First-principles data

At the r2SCAN+rVV10 level, monoclinic CsY<sub>10</sub>Ni<sub>8</sub>Bi<sub>8</sub>Te<sub>4</sub> (#6) shows a Wulff-shape surface energy Σγ_hkl A<sub>hkl</sub>/ΣA_hkl of 0.46 J/m^2, an area fraction of the dominant facet family in the Wulff shape of 71 %, a flatness of the equilibrium crystal shape of 4.64, an elongation of the Wulff shape of 1.01, a sphericity of the Wulff shape of 0.63 and an energy of formation of a 5 nm nanocrystal of -0.796 eV/atom.

At the r2SCAN+U+rVV10 level, trigonal Fe<sub>4</sub>Ge(BO<sub>3</sub>)<sub>4</sub>(SO<sub>4</sub>)<sub>2</sub> (#147) shows an average volume per atom of 9.9 Å3/atom.

According to r2SCAN+rVV10, Cu2MgSiTe4 (No. 31) has a G-modulus of 22 GPa and an E-modulus of 58 GPa.

According to r2SCAN, the (0001) surface of Pb2Ta2O7 (R-3m) has a surface formation energy of 0.30 J/m^2.

According to r2SCAN+rVV10, LaBi2O4I (P4/mmm) has a ΔE<sub>f</sub> of -2.11 eV/atom.

At the r2SCAN level, CsHf12B16Bi7 (P3m1) (remark: the magnetic order is undecided) shows a maximum atomic magnetic moment μ<sub>max</sub> of 0.08 μ_B, a magnetic polarization J of 0.02 T and a magnitude of the spin polarization at the Fermi level of 4 %.

According to r2SCAN+rVV10, tetragonal Hg<sub>8</sub>AlSbSi<sub>2</sub>Te<sub>16</sub> (#81) has a ΔE<sub>f</sub> of -0.15 eV/atom.

According to r2SCAN, the (111) surface plane of Cr3Si-type V<sub>3</sub>Pt has a surface formation energy of 2.85 J/m^2.

At the r2SCAN level, Hf5Ge3Si (P63/mcm) shows an energy relative to competing phases of 38 meV per atom and a density of states at the Fermi level of 0.38 per eV per atom.

According to r2SCAN+rVV10, the (130) surface of Ba2InN (Cmcm) has a surface formation energy of 0.47 J/m^2.

At the HSE06 level, hexagonal Mn<sub>4</sub>VN<sub>5</sub> (#194) shows a calculated E<sub>gap</sub> of 0.00 eV.

According to r2SCAN, harmonic, orthorhombic HfZrTiSi<sub>4</sub>SbSe (#38) has a r2SCAN-calculated lowest optical vibrational frequency at Γ (minus sign for imaginary modes) of 51 cm^-1, a r2SCAN frequency of the highest-lying Γ phonon before the LO-TO correction of 439 cm^-1, a lowest cell-doubling phonon frequency (r2SCAN, negative if imaginary) of 23 cm^-1, a largest imaginary phonon frequency (r2SCAN, given as negative, 0 if none) of 0 cm^-1, a phonon cutoff frequency from r2SCAN of 440 cm^-1 and a mode-averaged phonon frequency ω<sub>avg</sub> from the r2SCAN meta-GGA of 227 cm^-1.

According to r2SCAN+rVV10, wolframite-type NiMoO<sub>4</sub> has a net magnetization of 0.00 μ_B/atom.

At the DD-r2SCANH with spin-orbit coupling level, triclinic KNaBiS<sub>2</sub> (#2) shows an excess of the smallest direct bandgap over the fundamental bandgap at the DD-r2SCANH level of 0.25 eV.

According to r2SCAN, the (100) surface plane of cubic Sc<sub>2</sub>ON (#227) has a surface formation energy of 1.39 J/m^2.

At the r2SCAN level, hexagonal ReB<sub>2</sub> shows a G-modulus of 291 GPa and an E-modulus of 686 GPa. When it is measured, the shear modulus is 276 GPa (polycrystal, 300 K, resonant ultrasound spectroscopy) and the Young's modulus is 712 GPa (polycrystal, nanoindentation).

At the r2SCAN level, ScNiB4 (I4/mmm) shows a ρ<sub>calc</sub> of 4.35 g/cm3, an energy relative to competing phases of 74 meV per atom, a crystal binding energy relative to isolated atoms of 6.11 eV/atom and a density of states at the Fermi level of 0.27 per eV per atom.

According to r2SCAN, Gd2LuMg2Si3O11N (I-4) has an average volume per atom of 11.1 Å3/atom.

At the the study of a defect (r2SCAN, against HSE06's band edges) level, Cu at an interstitial site (Cu<sub>i</sub>) in orthorhombic perovskite CaHfO<sub>3</sub> shows a ΔH<sub>f</sub> of the defect at E<sub>F</sub> = E<sub>VBM</sub> + E<sub>g</sub>/2 in its most favorable growth limit of 3.09 eV and a formation energy of interstitial Cu at mid-gap, referenced to elemental Cu of 3.09 eV.

According to r2SCAN, oP10-CrB<sub>4</sub> has a net magnetization of 0.00 μ_B/atom.

At the r2SCAN level, tetragonal K<sub>2</sub>MgI<sub>2</sub>Br<sub>2</sub> (#139) shows a ΔE<sub>f</sub> of -1.69 eV/atom.

At the r2SCAN level, rhombohedral Ga<sub>3</sub>O(NO<sub>2</sub>)<sub>3</sub>(NO<sub>3</sub>)<sub>4</sub> (#146) shows a net magnetization of 0.00 μ_B/atom.

According to r2SCAN, monoclinic Ba<sub>2</sub>Bi<sub>2</sub>O<sub>5</sub> (#14) has a G-modulus of 25 GPa and an E-modulus of 64 GPa.

At the r2SCAN level, monoclinic Ag<sub>3</sub>CuS<sub>3</sub> (#11) shows a net magnetization of 0.00 μ_B/atom.

According to r2SCAN+rVV10, a neutral Bi vacancy in NaBiS2 (R-3m) (Bi-rich) has a defect formation energy of 3.99 eV.

At the a learned potential, on slabs that it relaxed and DFT didn't level, ZrSiO4 (Ia-3d) shows a ⟨γ⟩_Wulff (MLIP-relaxed slabs, not DFT-relaxed) of 1.32 J/m^2, a relative area of the predominant {hkl} family on the equilibrium crystal shape (ECS), from MLIP-optimized slabs without DFT reoptimization of 89 %, an equilibrium morphology flatness from MLFF-optimised slabs without DFT re-optimisation of 1, an elongation of the equilibrium crystal shape from slabs relaxed with a machine-learned potential rather than DFT of 1 and an equilibrium morphology sphericity (slabs optimised by ML potential, not by DFT) of 0.93.

At the r2SCAN level, LiTbSe2 (R-3m) shows a ρ<sub>calc</sub> of 5.76 g/cm3 and an energy relative to competing phases of -50 meV per atom.

According to r2SCAN, YThHfN3 (No. 156) has a ΔE<sub>f</sub> of -1.85 eV/atom.

At the PBEsol level, trigonal Ba<sub>3</sub>Ga<sub>3</sub>VSi<sub>2</sub>O<sub>14</sub> (#150) shows a G-modulus of 46 GPa and an E-modulus of 120 GPa.

At the r2SCAN level, K6NiPtH2S4O12Cl4 (Cm) shows a ΔE<sub>f</sub> of -1.60 eV/atom.

At the G0W0 with spin-orbit coupling level, K2CdO2 (C2/c) shows a calculated E<sub>gap</sub> of 3.21 eV.

At the DD-r2SCANH with spin-orbit coupling level, LiMg2Al2PTe4 (P21) shows a calculated E<sub>gap</sub> of 3.41 eV.